Calculated properties

Formula; Space group; Case; Theory; Remark; Result; experiment
Sb2SeTe; #166; -; SevenNet-0 (machine-learned potential); doubtful: it relaxed to a cell whose proportions differ from the given one's by over 8%; frequency of the lowest Γ-point optical mode (negative values denote imaginary frequencies) -72.91 1/cm; -
Li3AgMn2O6; C2/m; -; PBE+U; -; net magnetization 0.0 μ_B/atom; -
As2Ga2ScTa; #22; +1% biaxial strain in the (100) plane; PBEsol; -; "d_max from Ta to its first coordination shell 2.949 Å; strain perpendicular to the (100) plane -0.598 %"; -
C15 TaV2; Fd-3m; on the lattice of HfV2; PBE; -; computed bandgap energy 0.0 eV; unstrained TaV2 (C-15, Fd-3m): band gap = 0 eV (a metal, no gap)
willemite-II N4Si3; -; -; GFN1-xTB (tight binding); -; electron effective mass 0.76 m0; N4Si3 (amorphous): electron mass = 0.5 m_e (film, approximate value)
GdNaO2; #141; +1% biaxial strain in the (001) plane; PBE; -; "a 4.724 Å; c-axis length 10.49 Å; ρ_calc 6.019 g cm⁻³; average distance from each atom to its closest neighbor 2.339 Å; shortest O–neighbor distance in the first coordination shell 2.326 Å; d_max from O to its first coordination shell 2.381 Å"; unstrained GdNaO2 (I41/amd): a = 4.661, c = 10.519 Å (diffraction)
CrTiN2; R-3m; -; PET-OMat-S (machine-learned potential); -; formation energy from the elements -1.1 eV atom⁻¹; -
Al3As2Sb; I-4m2; -; PW91; -; harmonic mean of the directional hole effective masses 0.202 m0; -
chalcopyrite CuGaS2; I-42d; -; PBE+D3(BJ); -; harmonic mean of the directional hole effective masses 0.320 m0; hole mass = 0.69 m_e (single crystal, Hall-effect analysis)
AgBiCrMoO8; I-4; -3% biaxial strain in the (110) plane; PBE; -; "c-axis length 11.47 Å; ρ_calc 6.153 g cm⁻³; average distance from each atom to its closest neighbor 1.831 Å; shortest Ag–neighbor distance in the first coordination shell 2.464 Å; d_max from Ag to its first coordination shell 2.683 Å; strain perpendicular to the (110) plane 5.177 %"; -
CoNi3Si4; #146; -; LDA; doubtful: it includes the strain energy of another functional's geometry; formation energy from the elements -0.5 eV atom⁻¹; -
BaF10Ni3Sr; #12; -; PBE+U; -; largest on-site spin moment 1.840 Bohr magnetons; -
Ni3SO6; R3; -; MACE-MPA-0 (machine-learned potential); "not the ground state; without LO-TO splitting"; ω_max(Γ) 717 1/cm; -
Cd3Se2Te4Zn3; #156; +1% uniaxial strain along [1-100]; Stillinger-Weber (force field); -; volume per atom 29 Å³/atom; -
Au5Pt6Zn; #187; +0.8% biaxial strain in the (10-10) plane; PBEsol; -; "c-axis length 28.24 Å; ρ_calc 19.43 g cm⁻³; average distance from each atom to its closest neighbor 2.735 Å; shortest Pt–neighbor distance in the first coordination shell 2.614 Å; d_max from Pt to its first coordination shell 2.929 Å; strain perpendicular to the (10-10) plane -0.738 %"; -
AlGa2N3; #156; -; PBEsol; -; electron effective mass 0.20 m0; -